Formula & Space group & Case & Functional & Calculated band gap [eV] & experiment \\
\hline
triclinic ordered SnS1.5Se0.5 & P-1 & +1.6% biaxial (100) strain at constant perpendicular cell length & PBE0 & 2.26 & - \\
orthorhombic ordered Cd0.5Zn0.5Se & Pmc21 & - & HSE06 & 1.88 & Cd0.5Zn0.5Se (alloy, F-43m): band gap 2.1 eV (experimental value quoted from Adachi's 2009 compilation) \\
double perovskite La2MgGeO6 & - & - & evGW@r2SCAN & 8.45 & - \\
monoclinic BiSrS2Cl & C2/m & constrained to the CaBiS2Cl lattice & WC & 1.84 & - \\